Computed values

compound; space group; method; result; experiment
RhNiIO6; P-31c; r2SCAN; "largest spin moment within a sphere 1.67 μB; mean spin splitting in the top 1 eV of filled states 0.013 eV; mean spin splitting in the bottom 1 eV of empty states 0.024 eV; best other order less best altermagnet 5.3 meV per magnetic atom"; -
ScNi4Sb; F-43m; HSE06; sizes of the largest moments within atomic spheres (Ni) 0.71 μB; -
Sr-La-Pt compound SrLa3Pt8; R3m; r2SCAN; "nearest neighbours (Pt–Pt) 2.75 Å; nearest neighbours (La–Pt) 3.21 Å; nearest neighbours (Sr–Pt) 3.24 Å"; -
MgAl4VO8 (magnesium aluminum vanadium oxide); R3m; r2SCAN+U; "nearest neighbours (Al–O) 1.82 Å; nearest neighbours (Mg–O) 1.92 Å; nearest neighbours (V–O) 2.05 Å"; -
C10H9NO3S; P-1; r2SCAN+rVV10; volume 10 Å³/atom; volume = 10.81 Å³/atom (296 K, diffraction)
Pt-Cu-Au compound Pt9Cu2Au; P4/mmm; r2SCAN; "colour CIELAB (L*) 89; colour CIELAB (a*) -2; colour CIELAB (b*) 5; colour CIELAB (C*) 5"; -
La4Co3MnO12 (lanthanum cobalt manganese oxide); P-1; r2SCAN+U; "field gradient Vzz (Mn) 0.56 ×10²¹ V/m²; field gradient's asymmetry (Mn) 0.29; quadrupole coupling size (Mn) 4.49 MHz; highest NQR line (Mn) 1.33 MHz"; -
Y2Pd3AuSi4; P-4m2; r2SCAN; energy of formation -0.8 eV/atom; -
MgCo2P2O8F2; P-1; r2SCAN+U; volume 11 Å³/atom; -
Hf5Rh4Zn; P4/mmm; r2SCAN; "states at Fermi level with spin-orbit coupling 0.68 per eV per atom; cohesive energy with spin-orbit coupling 6.02 eV/atom"; -
half-Heusler BiNiSc; -; r2SCAN; energy of formation -0.7 eV/atom; -
CuZnSe2 (copper zinc selenide); Pmn21; r2SCAN; "field gradient Vzz (Cu) -1.16 ×10²¹ V/m²; field gradient's asymmetry (Cu) 0.54; quadrupole coupling size (Cu) 6.16 MHz; highest NQR line (Cu) 3.23 MHz; field gradient Vzz (Zn) -0.31 ×10²¹ V/m²; field gradient's asymmetry (Zn) 0.37"; -
Al2SiTe; I-42d; GW (G₀W₀@r2SCAN); "theoretical least direct gap 1.82 eV; quasiparticle weight at valence top 0.76; quasiparticle weight at conduction bottom 0.78; theoretical band gap with spin-orbit coupling 1.71 eV; theoretical least direct gap with spin-orbit coupling 1.71 eV"; -
ScPdCuSi2 (scandium palladium copper silicide); I-4m2; r2SCAN; "permittivity at 633 nm (ε1) 0.79; permittivity at 633 nm (ε2) 15"; -
PdSn3; Cmce; r2SCAN; "plasma frequency 4.38 eV; rms Fermi velocity 6.84 ×10⁵ m/s; resistivity times mean free path 18.9 ×10⁻¹⁶ Ω m²; lowest plasma frequency 4.22 eV; highest plasma frequency 4.48 eV; resistivity times mean free path along best axis 18.1 ×10⁻¹⁶ Ω m²"; -
Cu2SnCl6; R3; r2SCAN+rVV10; distance to the next valence band 0.00 eV; -
Hf3Ir7Si4 (hafnium iridium silicide); C2/m; r2SCAN; "permittivity at 633 nm (ε1) 9.2; permittivity at 633 nm (ε2) 20"; -
Zr-Fe-Co-Ga compound ZrFe3Co3Ga6; P-1; r2SCAN; net moment 0.0 μB/atom; -
C17H13FN2OS; P-1; r2SCAN+rVV10; "mean Bader basin volume (C) 10.0 Å³; mean Bader basin volume (H) 6.0 Å³; mean Bader basin volume (O) 18.6 Å³; mean Bader basin volume (N) 12.6 Å³; mean Bader basin volume (S) 30.4 Å³; mean Bader basin volume (F) 14.6 Å³"; -
Sc2Ir2O7; Fd-3m; HSE06; theoretical least direct gap 1.00 eV; -
PtZnSn; Pnma; r2SCAN; theoretical band gap 0.0 eV; -
La9In4C; I4/m; r2SCAN; "electrons per atom (filled shells, La 5d) 2.0; band centre from the Fermi level (filled shells, La 5d) -1.42 eV; electrons per atom (filled shells, La 4f) 0.1; band centre from the Fermi level (filled shells, La 4f) -1.00 eV; electrons per atom (filled shells, In 5s) 1.2; band centre from the Fermi level (filled shells, In 5s) -5.24 eV"; -
In2Ta3Cl9 (indium tantalum chloride); C2/m; r2SCAN+rVV10; "field gradient Vzz (In) 4.17 ×10²¹ V/m²; field gradient's asymmetry (In) 0.65; quadrupole coupling size (In) 77.8 MHz; highest NQR line (In) 12.5 MHz"; -
GaAlVF6 (gallium aluminum vanadium fluoride); P312; r2SCAN+U; theoretical least direct gap 2.64 eV; -